DFT results

formula, symmetry, system, functional, remark, result, measured
RuAs₂O₆, "P4₂/mnm, no. 136", "double counting: fixed, bands: r2scan, kelvin: 600", r2SCAN+DMFT at 600 K with a fixed double counting, with mostly assumed scattering, paramagnet's electronic thermal conductivity at 600 K by DMFT 12.1 W/(m K), -
sodium ferrite, "P6₃/mmc, no. 194", -, r2SCAN+U, -, largest atomic moment 4.02 μB; magnetisation 0.00 T; lead of parallel spins over the best other order -2 meV per magnetic atom, "NaFeO2 (R-3m): saturation moment per atom 1.25 μB (in a saturating field, pulsed-field magnetization to 25 T); NaFeO2 (β, Pna21): ordered moment 4.2 μB (for Fe, 290 K)"
AsSe₂, "P2₁, no. 4", -, r2SCAN+rVV10, -, density 5.03 g/cm³; energy above competing phases 21 meV/atom; cohesive energy 2.91 eV/atom, -
SrZrP₂, "R3̄m, no. 166", -, Boltzmann equation in r2SCAN, -, "share of the lattice thermal conductivity that is tunnelling between modes at 300 K by the Boltzmann equation in r2SCAN 1.00 %; mean width of the phonons, as a share of their frequency, at 300 K by the Boltzmann equation in r2SCAN 0.93 %", -
Sr₂Bi₂Te₅, "P3̄m1, no. 164", -, HSE06+D3, -, mean lattice thermal conductivity with one isotope of each element at 300 K by the Boltzmann equation in HSE06 2.49 W/(m K), -
CaZn₂O₃, "Cmc2₁, no. 36", -, r2SCAN, -, "mean linear thermal expansion at 300 K in the full quasi-harmonic approximation by r2SCAN 4.9 10⁻⁶/K; share of the positive part of the expansion at 300 K that modes with a negative Grüneisen parameter cancel, by r2SCAN 21 %; lowest thermal expansion in any direction at 300 K by r2SCAN -2.1 10⁻⁶/K; highest thermal expansion in any direction at 300 K by r2SCAN 15.4 10⁻⁶/K; thermal expansion along the least expanding axis at 300 K by r2SCAN -2.1 10⁻⁶/K", -
Y2CuO4, Cmce, -, r2SCAN, -, distance of the first peak above the first inflection 0.5 eV, -
MnFe₇, "Pmmm, no. 47", -, r2SCAN, -, bulk modulus 155 GPa, -
KBaBP₂O₈, "Cc, no. 9", -, r2SCAN, -, shear modulus 29 GPa; Young's modulus 77 GPa, -
(010) Ag₂CdSnSeS₃ surface, "Pc, no. 7", -, r2SCAN+rVV10, -, surface energy 0.37 J/m2, -
Cu₂ZnSiTe₂Se₂, "C2, no. 5", -, HSE06, -, "highest vibration at Γ, without the longitudinal shift, in HSE06 398 cm⁻¹; strength of the strongest infrared line in HSE06 282 km/mol per formula unit; strength per volume of all the infrared lines in HSE06 6.82 km/mol per Å³; share of the strongest infrared line in the strength of all, in HSE06 21 %", -
(120) AgSnON surface, "Pmc2₁, no. 26", -, r2SCAN, may be polar, surface energy 0.59 J/m2, -
(112̄0) Bi₆IrO₁₂ surface, "R3̄, no. 148", -, r2SCAN, -, ionization potential 4.60 eV, -
MnCu₄In, "P6₃mc, no. 186", -, r2SCAN, -, density 8.55 g/cm³; energy above competing phases -12 meV/atom; cohesive energy 3.60 eV/atom; states at Fermi level 0.27 per eV per atom, -
SrY₂Si₃O₁₀, "P1̄, no. 2", -, r2SCAN, -, lattice thermal conductivity in its best direction at 300 K by the Boltzmann equation in r2SCAN 3.50 W/(m K), -
ScNbGe, "P4/nmm, no. 129", -, r2SCAN, the magnetic order is undecided, largest atomic moment 0.27 μB; magnetisation 0.13 T; size of the spin polarisation at Fermi level 26 %; lead of parallel spins over the best other order 5 meV per magnetic atom, -
MoBr3, P63/mcm, temperature: 300, Boltzmann equation in the hybrid HSE06+D3, without scattering by spins, mean lattice thermal conductivity at 300 K by the Boltzmann equation in HSE06 2.37 W/(m K); lattice thermal conductivity in its worst direction at 300 K by the Boltzmann equation in HSE06 0.65 W/(m K); ratio of the best direction's lattice thermal conductivity to the worst's at 300 K by the Boltzmann equation in HSE06 8.97, -
LuWO₄, "P2/c, no. 13", -, "HSE06, on the structure from r2SCAN+U", -, electronic permittivity 4.60, -
Ti₆Ga₂O, "Fm3̄m, no. 225", -, HSE06, -, calculated band gap 0.31 eV, -
(112̄0) Sc₃Rh₄Zn surface, "R3̄m, no. 166", -, r2SCAN, -, surface energy 1.84 J/m2, -
HfTi₂N, "Cmmm, no. 65", -, "the bands' velocities (r2SCAN, with PBEsol's spin-orbit correction)", -, "plasma energy in r2SCAN, with any correction for spin-orbit coupling 3.55 eV", -
scheelite holmium orthovanadate, -, -, DD-r2SCANH, 4f levels left out, calculated band gap 5.04 eV, HoVO4 (I41/amd): band gap 3.79 eV (optical absorption)
Ba₂Rh₂Sn, "Immm, no. 71", -, r2SCAN, -, volume 27.0 Å³/atom, -
paramelaconite (Cu₄O₃), -, -, "r2SCAN+U with the gap of HSE06, with independent particles", -, film's extinction coefficient k at 365 nm 0.79; film's refractive index n at 365 nm 2.70, -
Mg2Pd3In, R-3m, (01-12) surface, r2SCAN, -, work function 3.93 eV, -
tungsten(VI) oxide, "P2₁/c, no. 14", -, r2SCAN+rVV10, -, calculated band gap 2.31 eV, "WO3 (phase not stated): band gap 2.7 eV (indirect, approximate)"
ScZr₂Bi, "Cmcm, no. 63", -, r2SCAN, -, bulk modulus 80 GPa, -
lutetium carbodiimide, "R3̄c, no. 167", temperature: 300, HSE06, -, lattice thermal conductivity along c at 300 K by the Boltzmann equation in HSE06 5.39 W/(m K), -
(011̄1) trigonal barium disilicide surface, -, -, r2SCAN, -, work function 3.24 eV, -
LuAlSi, Cmcm, -, r2SCAN, -, formation energy -0.62 eV/atom, -
BaCa₂Y₆O₁₂, "P6̄, no. 174", -, r2SCAN, -, electronic permittivity by r2SCAN 3.92, -
Mn5Co6Ga, P-3m1, (10-11) surface, r2SCAN, -, surface energy 2.36 J/m2, -